Computed values

formula  space group  system  theory  remark  result  experimental value
disilicon carbide (Si$_2$C)  P4$_2$/ncm, tetragonal  temperature: 300  DFT (r2SCAN)  -  phonon thermal conductivity along the c axis at room temperature from r2SCAN Boltzmann transport calculations 142.66 W/(m·K)  -
CrMoF6  R-3  temperature: 300  r2SCAN+U+rVV10  without scattering by spins  phonon thermal conductivity κ$_{ph}$ in the direction where it is highest, from the Boltzmann equation with r2SCAN+U at room temperature 15.67 W/(m·K); r2SCAN+U BTE mean phonon thermal conductivity at room temperature neglecting phonon-isotope scattering 12.54 W/(m·K); κ$_{ph}$,a (300 K, r2SCAN+U BTE) 10.85 W/(m·K); b-axis lattice thermal conductivity κ$_l$ at room temperature from Boltzmann transport theory at the r²SCAN+U level 10.85 W/(m·K); phonon thermal conductivity in the c direction at room temperature from the BTE with r2SCAN+U force constants 15.67 W/(m·K)  -
Pb$_3$GeTe$_3$S  R3m, rhombohedral  -  hybrid DFT (HSE06)  -  calculated VBM–CBM gap 0.72 eV  -
orthorhombic dibarium silicate  -  -  r2SCAN, of the electrons alone, at long wavelengths  -  birefringence 0.029; real part of the refractive index 1.829  refractive index = 1.83 (at 589 nm, greatest principal value, immersion)
Gd4Ga2O9  P21/c  (20-1) surface  DFT (r2SCAN)  -  surface formation energy 1.15 J/m²  -
Be$_{31}$ZnO$_{32}$  I$\bar{4}$m2, tetragonal  temperature: 300  Boltzmann equation in r2SCAN  -  average lattice thermal conductivity at room temperature from the Boltzmann transport equation with r2SCAN 88.07 W/(m·K); lowest directional κ$_L$ at room temperature (r2SCAN) 76.9 W/(m·K); max/min LTC anisotropy at room temperature (DFT-r2SCAN + BTE) 1.44; r2SCAN BTE mode-averaged phonon linewidth normalized by frequency at room temperature 0.21 %  -
PtIrHfLuSb$_2$  R3m, rhombohedral  -  r2SCAN+rVV10 with the gap of HSE06, with independent particles  -  Im(ñ) of the film at 248 nm 2.26; film n at 248 nm 2.83  -
IrSbTe  P2$_1$3, cubic  temperature: 900, bands: hse06, carriers: holes, doping: 19  AMSET without the carriers' screening of phonons (r2SCAN's bands fitted to HSE06's, with spin-orbit coupling)  -  fraction of hole scattering due to polar phonons in the pure crystal at 900 K 86 %; hole POP scattering rate at 900 K (undoped crystal) 61.3 per ps; electrical conductivity σ computed with AMSET for 10¹⁹ cm⁻³ hole doping at 900 K 67 S/cm; Seebeck coefficient calculated with AMSET at 900 K and a hole concentration of 10¹⁹ cm⁻³ 515 μV K⁻¹  -
Rh$_2$Si(11$\bar{2}$1) surface  P$\bar{6}$2m, hexagonal  -  DFT (r2SCAN)  -  surface formation energy 1.80 J/m²  -
fcc NiZr$_2$  -  -  DFT (r2SCAN)  -  incompressibility 105 GPa  NiZr2 (CuAl2 (C16) type, I4/mcm): bulk modulus = 119 GPa (extrapolated to 0 K)
SiTeO$_4$  P2$_1$/m, monoclinic  -  r2SCAN+D4  -  magnetization M 0.00 μ_B/atom  -
Be2PH  P21/c  -  r2SCAN+rVV10  -  magnetization M 0.00 μ_B/atom  -